DFT results

rVV10 run on C4H6N4O3S2 (#2), at 4 GPa finished: volume = 9 Å^3/atom; vs experiment: C4H6N4O3S2 (P-1) at ambient pressure: volume 10.81 Å³/atom (100 K, diffraction)
MACE-MPA-0 (machine-learned potential) run on Co3Pd5 (#10) (remark: not the ground state) finished: volume = 14 Å^3/atom
r2SCAN meta-GGA run on SnSi6C3Ge4 (R3m) finished: volume = 17 Å^3/atom
r2SCAN meta-GGA run on Zn4SnS5 (#166) finished: volume = 18 Å^3/atom
DFT (PBEsol) run on ordered Hg0.2Zn0.8S (#82) finished: volume = 20 Å^3/atom
HSE06 hybrid DFT run on L10 TiAl, -0.5% uniaxial strain along [001] finished: volume = 16 Å^3/atom
r2SCAN meta-GGA run on Ga3In4As4Sb3 (#160), +1% biaxial strain in the (0001) plane finished: volume = 29 Å^3/atom
HSE06 hybrid DFT run on KTlBa2Br6 (#146) finished: volume = 44 Å^3/atom